Task: estimate the GFN1-xTB (tight binding) result for Nb<sub>3</sub>SnS<sub>5</sub>Se<sub>3</sub> (No. 156) (P = 1.5 GPa).
Answer: volume 16.7 Å³ per atom

Experiment gives unstrained CsPbBr3 (orthorhombic, Pnma) a density of 4.87 g/cm³ (300 K).
Task: estimate the HSE06 result for CsPbBr3 (P4/mbm) (-1% uniaxial strain along [100]).
Answer: lattice constant c 6.040 Å, density 4.677 g/cm³, mean distance to the nearest neighbour 3.154 Å, shortest distance from Pb to its first shell of neighbours 3.003 Å, longest distance from Pb to its first shell of neighbours 3.020 Å and mean transverse strain 0.355 %

Task: estimate the r²SCAN result for CoNi5O8 (F-43m) (-2% biaxial strain in the (111) plane) (remark: doubtful: the cells may be in different spin or electronic states, so their differences needn't come from the stated change).
Answer: net magnetic moment 0.64 μB per atom

Q: What does PBEsol give for NiSn<sub>8</sub> intermetallic (No. 189)?
A: The elastic constant C33 is 84.94 GPa, the elastic constant C44 is 13.79 GPa, the Poisson's ratio (Hill average) is 0.399, the longitudinal speed of sound in a polycrystal is 3.039 km/s, the transverse speed of sound in a polycrystal is 1.246 km/s and the elastic Debye temperature is 144.3 K.

Task: estimate the HSE06 result for Ta5VPtSb (Pmm2).
Answer: formation energy -0.33 eV per atom

Task: estimate the PBEsol result for In<sub>5</sub>GaN<sub>3</sub>As<sub>3</sub> (No. 156).
Answer: density of states within about 0.4 eV of the Fermi level 0.318 states/eV per atom

Task: estimate the PBEsol result for RbErS2 (R-3m).
Answer: calculated band gap 0.00 eV

Q: What does BEEF-vdW give for the ruthenium oxide RuO<sub>4</sub> (No. 15)?
A: The calculated band gap is 2.50 eV.

Task: estimate the r²SCAN result for Ta<sub>2</sub>Zn intermetallic (No. 69) (uniaxial strain ε = -1% along [010]).
Answer: longest distance from Ta to its first shell of neighbours 3.594 Å and mean transverse strain 0.327 %

Experiment gives Ca3GeO (Imma) a = 6.676, b = 9.441, c = 6.676 Å (single crystal, 100 K, single-crystal XRD, on the paper's own axes).
Task: estimate the HSE06 result for Ca<sub>3</sub>GeO (No. 74) (uniaxial strain ε = +1% along [100]).
Answer: lattice constant a 6.733 Å, lattice constant b 9.414 Å, lattice constant c 6.676 Å, density 3.279 g/cm³, mean distance to the nearest neighbour 2.519 Å and shortest distance from Ca to its first shell of neighbours 2.365 Å

Task: estimate the N12-SX result for Hf<sub>2</sub>TiS<sub>5</sub>Se (No. 156) (lattice parameters set to Hf<sub>2</sub>SnS<sub>5</sub>Se values).
Answer: calculated smallest direct gap 0.899 eV and median energy of the optical transitions 4.247 eV

Task: estimate the GLLB-SC result for C<sub>2</sub>H<sub>6</sub>Zn (No. 14).
Answer: mean electron effective mass 0.92 electron masses

Q: What does PET-OMat-S (machine-learned potential) give for AgPS<sub>3</sub> (No. 71) (remark: without LO-TO splitting)?
A: The highest zone-center phonon frequency is 613 cm⁻¹.

Task: estimate the r2SCAN+rVV10 result for PbFBr (No. 63) (initialized in the P21/m phase).
Answer: density 6.401 g/cm³, mean distance to the nearest neighbour 2.582 Å, lattice constant a 6.064 Å, lattice constant b 11.73 Å, lattice constant c 4.464 Å and shortest distance from Pb to another atom 2.356 Å

Q: What does DD-RSH-CAM give for CaGeCl4 (C2/m) (on the lattice of CaSnCl4)?
A: The calculated band gap is 4.98 eV.

Q: What does r²SCAN give for hexagonal LiO (P63/mmc)?
A: The onset of strong absorption (10 per μm) is 4.868 eV, the reflectance at 589 nm is 7.886 %, the refractive index at 589 nm is 1.781, the extinction coefficient at 589 nm is 0.000, the refractive index at 193 nm is 1.514 and the extinction coefficient at 193 nm is 0.172.

Task: estimate the PBEsol result for Li<sub>2</sub>CaAsP (No. 8) (remark: doubtful: it relaxed to a cell whose proportions differ from the given one's by over 8%).
Answer: volume 17.9 Å³ per atom

Q: What does PET-OMat-S+D3(BJ) (machine-learned potential) give for MgZn4SeTe4 (R3m)?
A: The bulk modulus is 47 GPa.

Q: What does PBEsol give for beta-Ge<sub>3</sub>N<sub>4</sub> (under +1.2% shear between [1-100] and [11-20])?
A: The mean electron effective mass is 0.24 electron masses.

Q: What does PET-OMat-S (machine-learned potential) give for the tantalum niobium nitride Ta<sub>2</sub>NbN<sub>3</sub> (No. 174)?
A: The lowest optical phonon at the zone centre (negative if imaginary) is 153.9 cm⁻¹.

Task: estimate the r²SCAN result for the niobium manganese chromium boride Nb<sub>4</sub>MnCrB<sub>4</sub> (No. 83).
Answer: elastic constant C33 499.8 GPa, elastic constant C44 232.0 GPa, Poisson's ratio (Hill average) 0.204, longitudinal speed of sound in a polycrystal 8.430 km/s, transverse speed of sound in a polycrystal 5.141 km/s and elastic Debye temperature 753.0 K

Task: estimate the r²SCAN result for the hafnium zirconium platinum arsenide HfZr<sub>2</sub>Pt<sub>4</sub>As<sub>4</sub> (No. 121).
Answer: volume 20.7 Å³ per atom

Task: estimate the PBEsol result for Ga<sub>4</sub>Al<sub>3</sub>InAs<sub>6</sub>Bi<sub>2</sub> (No. 8).
Answer: volume 25.5 Å³ per atom

Q: What does PBEsol give for TaPtSi (Pnma)?
A: The calculated band gap is 0.00 eV.

Q: What does PBEsol give for the silver tin fluoride Ag<sub>3</sub>SnF<sub>7</sub> (No. 160)?
A: The median energy of the optical transitions is 7.035 eV.

Q: What does vdW-DF-cx give for LaSbO<sub>4</sub> (No. 88)?
A: The calculated smallest direct gap is 2.885 eV.

Measurements on LaCu5 (P6/mmm) find a formation enthalpy of -75.7 kJ/mol, or -0.131 eV/atom (298 K).
Task: estimate the r2SCAN+SOC result for LaCu<sub>5</sub> intermetallic (No. 216).
Answer: formation energy -0.09 eV per atom

Q: What does PBEsol give for VCo<sub>2</sub>Ga intermetallic (No. 221)?
A: The calculated band gap is 0.00 eV.

Q: What does GAM give for PtMn8 (I4/mmm) (remark: doubtful: it includes the strain energy of another functional's geometry)?
A: The formation energy is 0.55 eV per atom.

Task: estimate the PET-MAD-S 1.6 (machine-learned potential) result for the hafnium tungsten selenide HfW<sub>4</sub>Se<sub>10</sub> (No. 164) (remark: doubtful: it includes the strain energy of another functional's geometry).
Answer: formation energy -0.56 eV per atom

Q: What does MS-PBEl give for La<sub>2</sub>GaAl<sub>2</sub>Sn intermetallic (No. 40)?
A: The density of states within about 0.4 eV of the Fermi level is 0.419 states/eV per atom.

Q: What does rVV10 give for Zn<sub>4</sub>AtI<sub>7</sub> (No. 8)?
A: The formation energy is -0.77 eV per atom.